Simulation summary

At the LDA level, rhombohedral ZrTa3AlC5 (space group R3m) (-0.75% uniaxial strain along [0001]) shows a mean atomic volume of 10.8 A^3/atom.

At the LDA level, rhombohedral Cd2PI (space group R3m) (+2% uniaxial strain along [1-100]) shows a mean atomic volume of 29.7 A^3/atom.

According to PBE, YTaO4 (space group P-4m2) (at 3 GPa) has a mean atomic volume of 11.5 A^3/atom. Experiment gives YTaO4 (P2/c) at ambient pressure a volume of 12.21 Å³/atom (diffraction).

According to r2SCAN, hexagonal cobalt aluminide (CoAl) (space group P63/mmc) (no spin) has a mean atomic volume of 11.8 A^3/atom.